First-principles data

Q: What does r²SCAN+rVV10 give for RbCe2AgSe4 (space group No. 63)?
A: The formation energy is -1.7 eV/atom.

Q: What does r²SCAN+rVV10 give for BaTa2Se6 (space group No. 162)?
A: The elastic constant (C11) is 82.4 GPa, the elastic constant (C12) is 49.4 GPa, the elastic constant (C13) is 25.3 GPa, the elastic constant (C33) is 35.0 GPa, the elastic constant (C44) is 10.2 GPa and the elastic constant (C15) is 11.8 GPa.

Q: What does r2SCAN give for Y3CSe2 (space group No. 70)?
A: The electrons per atom (filled shells, Y 4d) is 2.0, the electrons per atom (filled shells, C 2p) is 3.4, the band centre from the Fermi level (filled shells, C 2p) is -2.30 eV, the electrons per atom (filled shells, Se 4p) is 4.6 and the band centre from the Fermi level (filled shells, Se 4p) is -4.68 eV.

Task: estimate the r2SCAN result for Y5RuSn2 (space group No. 62).
Answer: theoretical band gap 0.0 eV

Q: What does r²SCAN+U+rVV10 give for Na3Fe2Cl8 (space group No. 12)?
A: The field gradient Vzz (Fe) is 10.6 ×10²¹ V/m² and the field gradient's asymmetry (Fe) is 0.23.

Task: estimate the HSE06 result for CuAlOSe (space group No. 129).
Answer: theoretical band gap 0.0 eV

Q: What does r2SCAN give for YNi6Ge4 (space group No. 187)?
A: The electrons per atom (filled shells, Y 4d) is 2.3, the band centre from the Fermi level (filled shells, Y 4d) is -3.21 eV, the electrons per atom (filled shells, Ni 3d) is 8.9, the band centre from the Fermi level (filled shells, Ni 3d) is -2.27 eV, the electrons per atom (filled shells, Ge 4s) is 1.4 and the band centre from the Fermi level (filled shells, Ge 4s) is -9.70 eV.

Q: What does r2SCAN give for Mg4Rh7P6 (space group No. 229)?
A: The electrons per atom (filled shells, Rh 4d) is 8.4, the band centre from the Fermi level (filled shells, Rh 4d) is -3.38 eV, the electrons per atom (filled shells, P 3p) is 3.8 and the band centre from the Fermi level (filled shells, P 3p) is -4.88 eV.

Task: estimate the r²SCAN+rVV10 result for RbCeAuTe3 (space group No. 63).
Answer: band centre from the valence band top (filled shells, Au 5d) -3.94 eV, electrons per atom (filled shells, Te 5s) 1.7, band centre from the valence band top (filled shells, Te 5s) -10.61 eV, electrons per atom (filled shells, Te 5p) 4.5 and band centre from the valence band top (filled shells, Te 5p) -2.03 eV

Q: What does r²SCAN+rVV10 give for C2H8N6NiS2 (space group No. 14)?
A: The mean electron effective mass is 4.50 m_e.

Q: What does r²SCAN+U give for K4NpO2(SO4)2Cl (space group No. 13)?
A: The mean Bader basin volume (K) is 20.6 Å³, the mean Bader basin volume (Np) is 15.8 Å³, the mean Bader basin volume (S) is 3.5 Å³, the mean Bader basin volume (Cl) is 40.4 Å³ and the mean Bader basin volume (O) is 16.9 Å³.

Task: estimate the HSE06 result for Sr2MgWO6 (space group No. 87).
Answer: theoretical least direct gap 4.50 eV, theoretical band gap with spin-orbit coupling 4.47 eV and theoretical least direct gap with spin-orbit coupling 4.48 eV
Measurements on it find an optical gap of 3.6 eV (at room temperature, from the onset of optical absorption).